DFT results

LaBaCl4 (space group C2/c) was studied in r2SCAN+rVV10, where its enthalpy of formation equals -2.78 eV/atom.
GaBiBaO4 (space group P21/m) was studied in r2SCAN meta-GGA, where its enthalpy of formation equals -2.07 eV/atom.
Within r2SCAN meta-GGA, MnLa2O2Se2 (space group Cmc21) is found to have an enthalpy of formation of -2.70 eV/atom.
AgPd14Ti (space group P4/mmm) was studied in r2SCAN meta-GGA, where its enthalpy of formation equals -0.19 eV/atom.
Within r2SCAN+rVV10, Cs3HF2 (space group P-3m1) is found to have an enthalpy of formation of -2.04 eV/atom.
AlNaRbF6 (space group P312) was studied in r2SCAN meta-GGA, where its enthalpy of formation equals -3.01 eV/atom.
NpK2RbF6 (space group P21/c) was studied in r2SCAN meta-GGA, where its enthalpy of formation equals -3.39 eV/atom.
Within r2SCAN meta-GGA, Ba7Pd2Ag2 (space group Imm2) is found to have an enthalpy of formation of -0.28 eV/atom.
Within r2SCAN meta-GGA, MoSnCa2O6 (space group P21/c) is found to have an enthalpy of formation of -2.52 eV/atom.
CuZr2Y (space group P4mm) was studied in r2SCAN meta-GGA, where its enthalpy of formation equals -0.05 eV/atom.
Within r2SCAN+U, BiCe3O4Cl4 (space group Pmm2) is found to have an enthalpy of formation of -3.00 eV/atom.
Au7Pd2Ca3 (space group R-3m) was studied in r2SCAN meta-GGA, where its enthalpy of formation equals -0.60 eV/atom.
Within r2SCAN+rVV10, rocksalt erbium bismuthide is found to have an enthalpy of formation of -1.07 eV/atom. In experiments on it, the formation enthalpy is -180 kJ/mol, or -0.933 eV per atom (give or take 0.052, at 300 K, by direct isoperibolic calorimetry).
Within r2SCAN meta-GGA, PdYAs2 (space group P4/nmm) is found to have an enthalpy of formation of -0.96 eV/atom.
ordered La2Sn0.5Si0.5 (space group P-1) was studied in r2SCAN meta-GGA, where its enthalpy of formation equals -0.64 eV/atom.
Within r2SCAN meta-GGA, BaCuGe (space group P213) is found to have an enthalpy of formation of -0.44 eV/atom.
InZnAg4 (space group C2/m) was studied in r2SCAN meta-GGA, where its enthalpy of formation equals -0.02 eV/atom.
Within r2SCAN+U, VTiMg14O16 (space group Pmmm) is found to have an enthalpy of formation of -2.93 eV/atom.
Pd5TlTe (space group P4/mmm) was studied in r2SCAN meta-GGA, where its enthalpy of formation equals -0.29 eV/atom.
Within r2SCAN meta-GGA, Mn6HfSi6 (space group P6/mmm) is found to have an enthalpy of formation of -0.43 eV/atom.
CrFeAs2 (space group Pnnm) was studied in r2SCAN meta-GGA, where its enthalpy of formation equals -0.21 eV/atom.
Within r2SCAN+U, ordered Sr0.5Ca3.5Mn3TiO10 (space group P1) is found to have an enthalpy of formation of -2.77 eV/atom.
Within r2SCAN+rVV10, Zn4MnTe5 (space group P3m1) is found to have an enthalpy of formation of -0.53 eV/atom.
PtPd2Co4 (space group Cmmm) was studied in r2SCAN meta-GGA, where its enthalpy of formation equals 0.02 eV/atom.
Ni4VZr2As4 (space group Pm) was studied in r2SCAN meta-GGA, where its enthalpy of formation equals -0.73 eV/atom.
Pb(AsF6)2 (space group P-4m2) was studied in r2SCAN+rVV10, where its enthalpy of formation equals -2.39 eV/atom.
Zn2Fe (space group Cmcm) was studied in r2SCAN meta-GGA, where its enthalpy of formation equals -0.02 eV/atom.
Pt3Lu5 (space group P63/mcm) was studied in r2SCAN meta-GGA, where its enthalpy of formation equals -1.11 eV/atom.
Within r2SCAN meta-GGA, Pd2Fe (space group Immm) is found to have an enthalpy of formation of -0.16 eV/atom.
Mn8La7BaO24 (space group Pm-3m) was studied in r2SCAN+U, where its enthalpy of formation equals -2.93 eV/atom.
Within r2SCAN+rVV10, C14H10N8S2 (space group P-1) is found to have an enthalpy of formation of 0.16 eV/atom.
AlMn3Y2 (space group R-3m) was studied in r2SCAN meta-GGA, where its enthalpy of formation equals -0.23 eV/atom.